DFT results

When MgLa2Te4 [R-3m] is calculated with rev-vdW-DF2, the volume is 35 Å³/atom. When SrFeAl2 [P21/m] is calculated with r²SCAN, the volume is 22 Å³/atom. When In4AlN4As [R3m] (-1.2% uniaxial strain along [0001]) is calculated with SG4, the volume is 16 Å³/atom. When Ag6PNbS8 [P-4m2] is calculated with GGA-PBEsol, the volume is 28 Å³/atom. When Ga2Al5P7 [R3m] is calculated with r²SCAN, the volume is 20 Å³/atom. We ran PET-OMAD-S (machine-learned potential) on Pb4CdTe5 [I4/mmm] (-1% biaxial strain in the (001) plane) and found that its volume is 32 Å³/atom. We ran r2SCAN+D3(BJ) on TaW3S7Te [P3m1] and found that its volume is 19 Å³/atom. When Nb2TaSiGe5 [C2] (+2.4% isotropic strain within the (001) plane) is calculated with GGA-PBEsol, the volume is 16 Å³/atom. When FeGaO4 [P21/c] is calculated with r²SCAN (remark: not the ground state), the volume is 10 Å³/atom. We ran AM05 on Sr2MgPBi [P4/mmm] and found that its volume is 32 Å³/atom. We ran rev-vdW-DF2 on AsSe [P21/c] and found that its volume is 26 Å³/atom. Experimentally, AsSe (P21/c) has a volume of 26.65 Å³/atom (diffraction). When Pb5CdSeTe5 [P3m1] (-1.6% isotropic strain within the (0001) plane) is calculated with GGA-PBEsol, the volume is 31 Å³/atom.